DFT results

Formula & Space group & Case & measured & Method & Remark & Result \\
\hline
Y$_{3}$NiC$_{4}$ & Immm & - & - & PBE & - & ΔH$_{f}$ -0.24 eV/atom \\
Sn2F3I & Cmcm & +1% uniaxial strain along [100], other dimensions held & - & HSE06@PBE & - & calculated direct gap E$_{g}$,dir 3.243 eV \\
CsCaBr3 & P63/mmc & - & - & PET-OMat-S (machine-learned potential) & - & V/N 40.1 Å3/atom \\
W4Mo & R-3m & - & - & PBEsol & - & product of resistivity and electron mean free path along the c direction 7.748 10⁻¹⁶ Ω m² \\
ZrTaSi$_{4}$ & P2 & - & - & PBEsol & - & V/N 15.2 Å3/atom \\
AuLiTe$_{4}$ & P2/c & - & - & r2SCAN & - & ΔH$_{f}$ -0.33 eV/atom \\
sigma-phase Ta$_{2}$Al & - & -1% axial strain in the [110] direction & - & MACE-MPA-0 (machine-learned potential) & - & V/N 17.1 Å3/atom \\
MgTaInC & P$\bar{6}$m2 & - & - & SevenNet-l3i5 (machine-learned potential) & - & V/N 16.8 Å3/atom \\
CaTiO$_{2}$S & P4/mmm & - & - & MACE-MPA-0 (machine-learned potential) & - & polycrystalline shear modulus in the Voigt-Reuss-Hill approximation 71.93 GPa; Young's modulus (Voigt–Reuss–Hill average) 181.0 GPa; elastic tensor component C$_{11}$ 297.3 GPa; elastic tensor component C$_{12}$ 115.2 GPa; elastic tensor component C$_{13}$ 44.70 GPa; elastic tensor component C$_{33}$ 179.4 GPa \\
Ba$_{2}$RuPbO$_{6}$ & P4/mmm & - & - & PBEsol & - & ΔH$_{f}$ -1.78 eV/atom \\
TaNbSb$_{2}$O$_{10}$ & Pm & (100) in-plane biaxial strain of +1.5% & - & PBEsol & - & V/N 14.0 Å3/atom \\
SnPb$_{4}$Ge$_{5}$ & I$\bar{4}$m2 & - & - & SCAN & - & N(E) within ~0.2 eV of E$_{F}$ 0.163 states/eV per atom \\
GeSi$_{3}$C$_{3}$Sn & P3m1 & under 1.5 GPa & - & GFN1-xTB (tight binding) & - & N(E) within ~0.2 eV of E$_{F}$ 0.371 states/eV per atom \\
K3SbS4 & I-43m & - & K3SbS4 (Cmc21): volume 29.12 Å³/atom (diffraction) & PBEsol & - & V/N 28.2 Å3/atom \\
Nb$_{3}$ZrO$_{8}$ & I$\bar{4}$2m & - & - & PBE & doubtful: it includes the strain energy of another functional's geometry & ΔH$_{f}$ -2.56 eV/atom \\
Cs4CdNi3F12 & R-3m & - & - & PBE+U & - & ΔH$_{f}$ -2.66 eV/atom \\
Ti$_{3}$VO$_{8}$ & Cmmm & +2.4% (001) biaxial strain, out-of-plane dimension fixed & - & PBEsol & - & magnetic moment per atom 0.08 μ_B/atom \\
cubic yttrium oxide & Ia$\bar{3}$ & - & band gap 5.5 eV & PBE & - & calculated E$_{g}$ 4.27 eV \\
stannite-type copper manganese tin sulfide & - & (100) in-plane biaxial strain of -0.75% & unstrained Cu2MnSnS4 (I-42m): ordered moment 4.28 μB (single crystal, for Mn, 2 K, single-crystal neutron diffraction) & PBE & - & N(E) within ~0.2 eV of E$_{F}$ 0.119 states/eV per atom; spin polarization ratio near the Fermi energy 17.83 %; maximum local spin moment 4.107 μ_B; elastic strain energy 0.537 meV/atom; avg. in-plane stress (+ = tension) -0.475 GPa \\
Cr3Si-type Nb$_{3}$Pt & - & (111) in-plane biaxial strain of +1.5% & unstrained Nb3Pt (Pm-3n): volume 17.16 Å³/atom (diffraction) & PBEsol & - & V/N 17.1 Å3/atom \\
ZrTa$_{2}$C$_{3}$ & P$\bar{3}$m1 & - & - & LDA (VWN) & - & N(E) within ~0.4 eV of E$_{F}$ 0.287 states/eV per atom \\
NaLiTaNbO$_{6}$ & R3 & (11$\bar{2}$0) in-plane biaxial strain of -3% & - & PET-OMAD-S (machine-learned potential) & - & elastic strain energy 16.46 meV/atom; avg. in-plane stress (+ = tension) -8.152 GPa \\
Ag$_{3}$Cu$_{3}$Sn$_{2}$ & Pmm2 & +1.5% (100) biaxial strain, out-of-plane dimension fixed & - & r2SCAN & doubtful & elastic strain energy 4.279 meV/atom \\
W7Mo & C2/m & - & - & WC & - & N(E) within ~0.2 eV of E$_{F}$ 0.488 states/eV per atom \\
Pb2HfTiO6 & Fm-3m & +2.4% uniaxial strain along [110] & - & r2SCAN & - & elastic strain energy 4.247 meV/atom; tension-positive uniaxial stress 4.610 GPa \\
Cs$_{2}$Zn$_{3}$GeAs$_{4}$ & C222 & - & - & PBEsol & - & ρ 5.491 g/cm3; mean nearest-neighbor separation 2.749 Å; lattice parameter along the a axis 5.802 Å; b 15.01 Å; cell length c 5.794 Å; mean distance between the cesium site and the 20 closest atoms 3.995 Å \\
NbWGeSi$_{3}$ & Amm2 & - & - & PBEsol & - & lattice parameter along the a axis 4.609 Å; b 4.604 Å; cell length c 8.074 Å; ρ 8.405 g/cm3; mean nearest-neighbor separation 2.650 Å; minimum distance from Nb to its nearest neighbors 2.656 Å \\
Ga$_{4}$AlN$_{5}$ & R3m & - & - & r2SCAN+rVV10 & - & directional harmonic mean hole mass ⟨1/m$_{h}$*⟩⁻¹ 0.448 m_e \\
CsNaCd$_{8}$Sb$_{6}$ & Pmmm & - & - & MACE-MPA-0 (machine-learned potential) & - & lowest optical-branch frequency at the BZ center (negative for an imaginary mode) -57.12 cm^-1 \\
In$_{2}$TeSe & R3m & under 4 GPa & - & r2SCAN+D3(BJ) & - & V/N 29.2 Å3/atom \\
Mg2SnBr6 & - & sheet, +1.5% biaxial strain in its plane & - & PBEsol & - & calculated direct gap E$_{g}$,dir 3.111 eV \\
SnSi$_{4}$CGe$_{4}$ & R3m & - & - & PBEsol & - & V/N 20.3 Å3/atom \\